Computed values

BaCl₄Cs₂ in I4/mmm; r²SCAN+D4; lowest q = 0 optical phonon frequency ν_opt (minus sign if imaginary): -38.67 1/cm; ε∞ (isotropic average): 2.301; n∞ (orientational average): 1.517; optical birefringence (extraordinary minus ordinary): 0.022
Na2Bi2O2SSe in P4mm, -1.5% uniaxial strain along [001]; DD-RSH-CAM; theoretical E_gap: 1.89 eV
V3PdN in Pm-3m; GGA-PBEsol; density of electronic states g(E) within roughly 0.2 eV on either side of the Fermi level: 0.946 states/eV per atom; shear modulus (VRH average): 116.7 GPa; VRH-averaged elastic modulus E: 303.5 GPa; elastic stiffness constant C11: 438.0 GPa; elastic stiffness constant C12: 160.2 GPa; elastic stiffness constant C44: 103.9 GPa
CuHfSn in P6₃mc; HISS; theoretical E_gap: 0.00 eV
AlInN₅Sc₃ in R3m; GGA-PBEsol; bulk modulus B0: 213 GPa
Se₆TeZr₂ in C2/m; HSEsol; theoretical minimum vertical band gap: 1.333 eV
Ca₂NO₃Ta in Cmcm; r²SCAN; theoretical minimum vertical band gap: 1.409 eV
delta-TiCu in P4/mmm; HSE; mean atomic volume: 14.3 Å³ per atom; vs measured: volume = 14.08 Å³/atom (diffraction)
zinc-blende gallium mononitride in F4̄3m, under 12 GPa; HSEsol; theoretical minimum vertical band gap: 3.537 eV; vs measured: GaN (zincblende, F-43m) at ambient pressure: band gap = 3.3 eV (0 K)
I₆K₂LaRb in R3; MACE-MPA-0 (machine-learned potential); ΔHf: -1.67 eV atom⁻¹
Au₄GeSc₄Sn₃ in P4̄3m; r²SCAN (remark: doubtful: the gap is so narrow that the bands may be inverted); conduction-band effective mass: 0.55 m_0
blue gold (AuIn₂), +1.5% strain applied along the [110] axis; PBEsol+D3; mean atomic volume: 22.6 Å³ per atom; vs measured: unstrained AuIn2 (Fm-3m): volume = 22.91 Å³/atom (diffraction)